Calculated properties

Task: estimate the SevenNet-l3i5 (machine-learned potential) result for Li4GeCO6 (#5).
Answer: average volume per atom 10 Å³/atom

Q: What does WC give for the strontium scandium niobium oxide Sr2ScNbO6 (#38)?
A: The computed minimum direct energy gap is 1.367 eV.

Q: What does PET-OMat-S (machine-learned potential) give for Mn3Co3Pt2 intermetallic (#115) (-0.5% [001] uniaxial strain)?
A: The strain energy is 0.191 meV per atom and the uniaxial normal stress (compression negative) is -0.945 GPa.

Q: What does DFT (PBE) give for ordered Cd0.5Hg0.5S0.5Te0.5 (#156) (+1.6% (0001) biaxial strain, out-of-plane dimension fixed) (remark: without LO-TO splitting)?
A: The ω_max(Γ) is 233 cm⁻¹.

Q: What does SCAN give for La2AgZn intermetallic (#123) (remark: doubtful: it includes the strain energy of another functional's geometry)?
A: The E_form is -0.3 eV atom⁻¹.

Task: estimate the MACE-MPA-0 (machine-learned potential) result for SrGeN2 (#129).
Answer: single-crystal elastic constant C11 135.8 GPa, single-crystal elastic constant C12 136.0 GPa, single-crystal elastic constant C13 49.97 GPa, single-crystal elastic constant C33 209.2 GPa and single-crystal elastic constant C44 44.54 GPa

Q: What does PBEsol+D3(BJ) give for ordered Ga0.5Al0.5P (#8) (+2.4% [010] uniaxial strain, lateral dimensions fixed)?
A: The hole eff. mass (directional harmonic avg.) is 0.339 m_e.

Q: What does SevenNet-0 (machine-learned potential) give for cubic TaN (remark: without LO-TO splitting)?
A: The ω_max(Γ) is 407 cm⁻¹.

Q: What does hybrid DFT (HSE06) give for a sheet of PTeAsSe2 (remark: doubtful: the step to a band edge, which was taken from another method's bands, may not hold here)?
A: The ionization potential is 4.9 eV.

Q: What does PBE+D3(BJ) give for 2H-WSe2 (#194) (-1.2% [0001] uniaxial strain)?
A: The strain energy is 0.706 meV per atom and the uniaxial normal stress (compression negative) is -0.894 GPa.

Q: What does DFT (LDA) give for wurtzite HgTe (+1.5% (11-20) biaxial strain) (remark: without LO-TO splitting)?
A: The ω_max(Γ) is 137 cm⁻¹.
Measurements on HgTe (zinc blende, F-43m) find a highest zone-centre phonon of 116 cm⁻¹ (film, 1.5 K, resonant Raman scattering).

Q: What does EAM (force field) give for Ni3Cu5 (Cm) (+1.5% biaxial strain in the (001) plane)?
A: The strain energy is 3.004 meV per atom and the direction-averaged in-plane stress σip (positive for tension) is 2.636 GPa.

Q: What does DFT (PBE) give for ordered PbS0.5Te0.5 (#25) (-1.5% (100) biaxial strain) (remark: doubtful)?
A: The hole eff. mass (directional harmonic avg.) is 0.200 m_e.

Task: estimate the WC result for NbFeBi intermetallic (#216) (at the lattice parameters of NbFeSb).
Answer: computed band gap 0.6 eV

Task: estimate the DFT (PBEsol) result for K3B2Nb3O12 (P31m) (+2.4% biaxial strain in the (0001) plane).
Answer: strain along the (0001) plane normal -1.651 %

Q: What does GFN1-xTB (tight binding) give for PbSi4C5 (I-4)?
A: The hole eff. mass (directional harmonic avg.) is 0.948 m_e, the Voigt–Reuss–Hill shear modulus is 118.5 GPa, the Hill-averaged Young's modulus is 292.9 GPa, the single-crystal elastic constant C11 is 318.1 GPa and the single-crystal elastic constant C12 is 105.5 GPa.

Q: What does DFT (PBE) give for InLiOTe (#25)?
A: The cell parameter a is 3.758 Å, the cell parameter along the b axis is 4.138 Å, the unit cell dimension c is 5.672 Å, the volumetric mass density is 4.995 g/cc, the mean nearest-neighbor separation is 2.319 Å and the smallest first-neighbour distance of oxygen is 2.160 Å.

Task: estimate the GW (G₀W₀@PBE) result for GeTiO4 (#173).
Answer: computed minimum direct energy gap 6.938 eV

Q: What does GW (G₀W₀@PBE) give for tetragonal GeO2 (+6.75% shear deformation between [100] and [001])?
A: The computed band gap is 3.0 eV.
Experimentally, unstrained GeO2 (rutile, P42/mnm) has a band gap of 4.68 eV (10 K, optical absorption).

Q: What does DFT (PBE) give for W2Ag intermetallic (#65)?
A: The E_form is 0.6 eV atom⁻¹.

Task: estimate the PET-MAD-S 1.6 (machine-learned potential) result for PdAuSn8 intermetallic (#21) (-0.8% (010) biaxial strain).
Answer: strain energy 0.835 meV per atom and direction-averaged in-plane stress σip (positive for tension) -0.665 GPa

Q: What does PET-OMat-S (machine-learned potential) give for the barium chromium antimonide BaCrSb2 (#139) (remark: not the ground state; without LO-TO splitting)?
A: The ω_max(Γ) is 201 cm⁻¹.

Q: What does DFT (PBEsol) give for Al2AsSb (Pmn21)?
A: The lowest Γ-point phonon frequency excluding acoustic modes (imaginary reported as negative) is 57.42 cm⁻¹.

Q: What does PET-OMat-S (machine-learned potential) give for the zirconium hafnium nitride ZrHf2N4 (#6)?
A: The average volume per atom is 16 Å³/atom.

Q: What does r²SCANh give for MgGeSb2 (Pna21) (+1% biaxial strain in the (001) plane) (remark: doubtful: the step to a band edge, which was taken from another method's bands, may not hold here)?
A: The computed minimum direct energy gap is 1.215 eV.

Task: estimate the DFT (PBEsol) result for Cd7S2Se5 (#166) (remark: doubtful).
Answer: DOS near EF (about ±0.4 eV) 0.142 states/eV per atom

Task: estimate the DFT (PBEsol) result for Ru2PtNi intermetallic (#123) (remark: without LO-TO splitting).
Answer: ω_max(Γ) 212 cm⁻¹

Task: estimate the HSE06@PBE result for ordered Hf2ZrSi0.5Ge0.5O8 (#115).
Answer: computed band gap 5.6 eV

Task: estimate the DFT (PBEsol) result for the hafnium titanium nitride HfTiN (#65) (+1.5% (001) biaxial strain).
Answer: longest Hf–neighbour distance in the first coordination sphere 2.221 Å and strain along the (001) plane normal -0.719 %

Task: estimate the LDA (VWN) result for the barium ruthenium niobium oxide Ba2RuNbO6 (#123) (+3% (110) biaxial strain, out-of-plane dimension fixed).
Answer: total magnetic moment per atom 0.1 μB/atom

Q: What does DFT (PBE) give for a sheet of Sb2S3 (uniaxial ε = +2.4% along the shortest lattice translation)?
A: The conduction band minimum below the vacuum level is 5.3 eV.

Task: estimate the DFT (PBEsol) result for the zirconium sulfide ZrS2 (#194) (remark: doubtful).
Answer: DOS near EF (about ±0.2 eV) 0.201 states/eV per atom